First-principles data

Formula; Space group; System; Method; Result; observed
PdPt3Se8; R-3; (0001) in-plane biaxial strain of +1.6%; DFT-PBEsol; cell volume per atom 19.5 Å^3/atom; -
Nb7C2N5; Immm; ordered Immm structure with 48% unlike-atom pairs; DFT-r2SCAN; formation energy per atom -1.05 eV/atom; -
PtCd3; I4/mmm; -; DFT-HSE06; "near-Fermi-level density of states (DOS, window half-width ≈ 0.2 eV) 0.250 states/eV per atom; average band velocity magnitude at E_F 11.60 10⁵ m/s; G_VRH 30.69 GPa; VRH-averaged elastic modulus E 83.78 GPa; elastic stiffness constant C11 122.0 GPa; elastic stiffness constant C12 102.7 GPa"; -
BF2; P21/c; at 1 GPa; HSE06+D3; cell volume per atom 12.6 Å^3/atom; BF2 (P21/c) at ambient pressure: volume = 14.07 Å³/atom (diffraction)